Computed values

Experimentally, KSnAsS5 (Pbam) has a band gap of 2.11 eV (powder, diffuse reflectance). We ran r2SCAN with spin–orbit coupling on KSnAsS5 (#55) and found that its r²SCAN energy gap with spin-orbit interaction is 2.06 eV. We ran r2SCAN with spin–orbit coupling on KAlB14 (#74) and found that its r²SCAN energy gap with spin-orbit interaction is 2.22 eV. When sodalite (Na4Al3Si3O12Cl) is calculated with r2SCAN with spin–orbit coupling, the r²SCAN energy gap with spin-orbit interaction is 5.41 eV. When C10H14GeN6O4 (#15) is calculated with r2SCAN with spin–orbit coupling, the r²SCAN energy gap with spin-orbit interaction is 3.09 eV. When C4H13Na5O16P2 (C2/c) is calculated with r2SCAN with spin–orbit coupling, the r²SCAN energy gap with spin-orbit interaction is 5.63 eV. We ran r2SCAN with spin–orbit coupling on K3AlO3 (#12) and found that its r²SCAN energy gap with spin-orbit interaction is 3.65 eV. We ran r2SCAN with spin–orbit coupling on Sr3AsN (#12) and found that its r²SCAN energy gap with spin-orbit interaction is 0.71 eV. We ran r2SCAN with spin–orbit coupling on LiSr2TcH6 (#164) and found that its r²SCAN energy gap with spin-orbit interaction is 1.95 eV. We ran r2SCAN with spin–orbit coupling on Rb2Li2HfS4 (#12) and found that its r²SCAN energy gap with spin-orbit interaction is 1.87 eV. When Na4CuAgAs2 (C2/m) is calculated with r2SCAN with spin–orbit coupling, the r²SCAN energy gap with spin-orbit interaction is 0.96 eV. We ran r2SCAN with spin–orbit coupling on Cs3BaGe2Br9 (#164) and found that its r²SCAN energy gap with spin-orbit interaction is 2.37 eV. We ran r2SCAN with spin–orbit coupling on CsBC3ClF9 (#198) and found that its r²SCAN energy gap with spin-orbit interaction is 7.36 eV. When NaBiTeS (R3m) is calculated with r2SCAN with spin–orbit coupling, the r²SCAN energy gap with spin-orbit interaction is 0.92 eV. We ran r2SCAN with spin–orbit coupling on RbZn2(SeO3)2(OH) (#2) and found that its r²SCAN energy gap with spin-orbit interaction is 4.72 eV. We ran r2SCAN with spin–orbit coupling on K2Hg3Te2 (C2/m) and found that its r²SCAN energy gap with spin-orbit interaction is 0.20 eV. When rhombohedral PbNb2O6 (R3m) is calculated with r2SCAN with spin–orbit coupling, the r²SCAN energy gap with spin-orbit interaction is 3.07 eV.